compound	space group	system	theory	remark	result	experiment
BaZnOS	Cmcm	(100) facet, film thickness 9.8 Å	revTPSS	-	computed bandgap 2.25 eV	bulk BaZnOS (Cmcm): optical gap = 3.9 eV (give or take 0.3, at an unstated temperature, by diffuse-reflectance spectroscopy)
NaMnO₂	P2/c	-	HSE06	-	computed widest DOS gap near the Fermi level EF 3.710 eV; computed energy gap between occupied and unoccupied states 3.710 eV; maximum local spin moment 3.723 μ_B	NaMnO2 (C2/m): ordered moment = 2.92 μB (for Mn, neutron powder diffraction)
ordered Sn₀.₂₅Ge₀.₇₅	Cc	-	PBE	-	electronic DOS in a window of about ±0.4 eV centered on the Fermi energy 0.225 states/eV per atom	-
PbB₂GeO₆	R3̄	silicon substitutional on boron (Si(B)), substituted fraction x = 1/8	PBEsol	doubtful	substitution energy E_sub 1.63 eV	-
GaAlSbBi	R3m	-	MACE-MPA-0 (machine-learned potential)	-	volume 31.5 Å³/atom	-
NbWMo	P3m1	(112̄0) facet, film thickness 11.2 Å	PBEsol	-	surface energy γ 3.08 J/m2	-
In2GaAs2Sb	P3m1	-	LDA	doubtful: it includes the strain energy of another functional's geometry	enthalpy of formation -0.14 eV per atom	-
delta-GaSe	-	nanosheet, 2 layers thick	r2SCAN+D3(BJ)	-	computed bandgap 2.06 eV	GaSe (P63mc): band gap = 3.0 eV (film, 2 layers, 77 K, scanning tunnelling spectroscopy)